Computed values

We ran r²SCAN on the (113) face of monoclinic ZnHf3Si3 in #12 and found that its surface energy is 1.5 J/m². When the (11-20) face of moissanite-6H (SiC) is calculated with r²SCAN, the VBM depth below vacuum is 5.6 eV. In the lab, SiC (phase not stated) shows an ionisation energy of 6.46 eV (p-type; sum of electron affinity and band gap). When triclinic TiHf7O16 in #2 is calculated with r²SCAN, the E_form is -3.7 eV per atom. When tetragonal IrCuBa2O6 in #87 is calculated with r²SCAN, the magnetization M is 0.0 μB per atom. When wurtzite BeTe is calculated with G0W0 with spin-orbit coupling, the calculated electronic band gap is 2.9 eV. In experiments on BeTe (zinc blende, F-43m), the band gap is 2.8 eV (300 K, indirect, optical reflection). We ran r2SCANh on monoclinic CuBaSiTe3 in #7 and found that its calculated electronic band gap is 2.4 eV. In experiments on CuBaSiTe3 (monoclinic), the band gap is 1.65 eV. When tetragonal Be4Te3Se in #121 (temperature: 900, bands: hse06, carriers: electrons, doping: 19) is calculated with AMSET without the carriers' screening of phonons (r2SCAN's bands fitted to HSE06's, with spin-orbit coupling), the n-type carrier mobility at 900 K computed with AMSET is 62 cm² V⁻¹ s⁻¹, the electron mobility μ_e at 900 K along the second-highest-mobility axis (AMSET) is 62 cm² V⁻¹ s⁻¹, the polar optical phonon (POP) fraction of intrinsic electron scattering at 900 K is 88 %, the polar optical phonon scattering rate of electrons in the pure crystal at 900 K is 63.4 per ps, the AMSET carrier mobility at an n-type doping level of 10¹⁹ cm⁻³ and T = 900 K is 44 cm² V⁻¹ s⁻¹ and the n-type electrical conductivity from AMSET at a carrier density of 10¹⁹ cm⁻³ and T = 900 K is 71 S/cm. When hexagonal Fe3U2Si in #194 is calculated with r²SCAN, the volumetric mass density is 12.42 g cm⁻³, the ΔE vs. competing phases is -16 meV atom⁻¹, the atomization energy per atom is 5.15 eV per atom and the D(E_F) is 1.11 per eV per atom. We ran PBEsol, with the gap widened to HSE06's on tetragonal NdNaO2 in #141 (remark: 4f levels left out) and found that its ion-clamped dielectric constant (E_g increased to the HSE06 value) is 3.5 and its static permittivity ε_s (HSE06-corrected band gap) is 21.8. When the (10-14) face of 3R-CaSi2 in #166 is calculated with r2SCAN+rVV10, the surface energy is 1.1 J/m². When the (100) face of cubic NdAgCs2Br6 in #225 is calculated with r2SCAN+rVV10, the surface energy is 0.3 J/m². When the (11-21) face of hexagonal PbAu in #194 is calculated with r²SCAN, the surface energy is 0.6 J/m². We ran HSE06 on orthorhombic BiLi3O4 in #62 and found that its calculated electronic band gap is 3.0 eV. We ran r²SCAN on monoclinic ZnCu2SiTe3S in #8 and found that its max. principal κ_L (300 K, BTE, r2SCAN) is 6.44 W/(m K). We ran r²SCAN on the (001) face of orthorhombic BiY3O7 in #63 and found that its surface energy is 1.1 J/m². We ran r2SCAN+rVV10 on triclinic BaBS3 in #1 and found that its magnetization M is 0.0 μB per atom. When tetragonal Cu8Rh in #139 is calculated with r²SCAN, the ρ(300 K) for 8 nm × 8 nm wire (r2SCAN, SOC-corrected where applicable) is 10.6 micro-ohm cm, the electron Drude lifetime τ_D at T = 300 K from r2SCAN, with spin–orbit correction if any is 31.3 fs, the phonon-limited electrical resistivity at 77 K from the Ziman formula is 0.68 micro-ohm cm, the plasma frequency ω_p (r²SCAN, with any spin-orbit correction) is 5.89 eV, the relative increase in electron-phonon resistivity with temperature at 300 K in r²SCAN (spin-orbit correction included, if any) is 0.364 % per K and the r2SCAN electrical resistivity anisotropy ratio (max/min, including any SOC correction) is 1.07. When monoclinic GaPSe2S2 in #5 is calculated with r2SCAN+rVV10, the bulk modulus B_0 is 28 GPa. We ran r²SCAN on rhombohedral P and found that its phonon-limited resistivity at 300 K along the most conductive direction (r2SCAN, with any spin-orbit correction) is 37.14 micro-ohm cm. We ran Slack's formula on r2SCAN+U's elastic constants on zircon-type VTmO4 and found that its κ_L (Slack, 300 K) is 4.42 W/(m K). When orthorhombic BeZn2O3 in #36 (temperature: 300) is calculated with r2SCAN+rVV10, the max. principal κ_L (300 K, BTE, r2SCAN) is 22.21 W/(m K), the isotope-pure κ_ph at T = 300 K, averaged over directions (BTE, r2SCAN) is 21.94 W/(m K), the four-phonon scattering rate of heat-carrying phonons normalized to their total rate at 300 K (Boltzmann equation, r2SCAN functional) is 5.4 %, the phonon mean free path at which the normalized cumulative κ_L reaches 0.5 (BTE with r2SCAN, T = 300 K) is 152.9 nm, the aa component of the lattice thermal conductivity tensor at 300 K (BTE with r2SCAN force constants) is 18.49 W/(m K) and the κ_L along b at 300 K (r2SCAN, phonon BTE) is 21.08 W/(m K). We ran r²SCAN on orthorhombic Fe3B in Pnma and found that its magnetization M is 1.8 μB per atom. When the (10-1) surface of Sc5Al3 in C2/m is calculated with r²SCAN, the surface energy is 1.3 J/m². We ran AMSET without the carriers' screening of phonons (r2SCAN's bands fitted to HSE06's, with spin-orbit coupling) on ZnBe2Te3 in Cc and found that its hole mobility at 900 K (AMSET) is 35 cm² V⁻¹ s⁻¹, its maximum p-type power factor at 900 K from AMSET is 20.3 μW/(cm K²), its S (AMSET, p = 10¹⁹ cm⁻³, T = 900 K) is 405 μV/K, its maximum p-type thermoelectric figure of merit at 900 K (assumed κ_L) is 1.01, its second-best-axis μ_p at 900 K computed with AMSET is 34 cm² V⁻¹ s⁻¹ and its polar optical phonon scattering rate of holes in the pure crystal at 900 K is 95.2 per ps. We ran r2SCAN0 on triclinic MoLuO4 in #2 and found that its magnetization M is 0.0 μB per atom. We ran r2SCAN+rVV10 on orthorhombic GaPtCe in #62 (remark: the magnetic order is undecided) and found that its maximum local magnetic moment is 0.87 Bohr magnetons, its magnetisation μ_0M is 0.20 T, its modulus of the electron spin polarization P(E_F) is 54 % and its energetic preference for ferromagnetism over the lowest-lying alternative ordering is 5 meV per magnetic atom. When orthorhombic InAsO3 in #62 is calculated with PBE0, the calculated electronic band gap is 4.0 eV. We ran HSE06, on the structure from r2SCAN on orthorhombic TiSc2O5 in #36 and found that its electronic contribution to the relative permittivity at the HSE06 level is 4.03. When KY(TeO3)2 in Pnma is calculated with HSE06, the calculated min. direct gap is 4.23 eV and the calculated electronic band gap E_g with SOC included is 4.23 eV. When orthorhombic CdP2 in #33 is calculated with Boltzmann equation in the hybrid HSE06, the relative coherence contribution to the lattice thermal conductivity at 300 K (BTE, HSE06) is 0.52 %, the ratio of largest to smallest principal lattice thermal conductivity at 300 K from the phonon Boltzmann equation at the HSE06 level is 1.15, the lowest principal lattice thermal conductivity (LTC) at 300 K from an HSE06 phonon BTE calculation is 9.68 W/(m K), the HSE06-BTE average phonon linewidth normalized by frequency at 300 K is 0.99 % and the κ_l,avg (HSE06, T = 300 K) is 10.2 W/(m K). As measured, CdP2 (P43212) has a thermal conductivity of 15 W/(m K) (single crystal, 300 K). When the (10-11) face of trigonal CuLuS2 in #156 is calculated with r²SCAN (remark: may be polar), the surface energy is 0.6 J/m². We ran anisotropic Eliashberg theory in r2SCAN on low-temperature covellite (CuS) and found that its anisotropic Eliashberg T_c (r2SCAN) is 0.0 K. As measured, it has a superconducting temperature of 1.6 K.